HoB4 (P4/mbm): calculated and measured properties

### Density
| source | value | notes |
|---|---|---|
| PBE | 6.88 g/cm³ | calculated |
| r2SCAN | 6.92 g/cm³ | calculated |
| lab | 6.87 g/cm³ | X-ray lattice parameters |
| lab | 6.925 g/cm³ | X-ray density |
| lab | 6.88 g/cm³ | tetragonal |
| lab | 6.84 g/cm³ | - |

### Bulk modulus
| source | value | notes |
|---|---|---|
| PBE | 181 GPa | calculated |
| r2SCAN | 188 GPa | calculated |
| lab | 177.7 GPa | powder, 295 K, diamond-cell XRD to 10 GPa |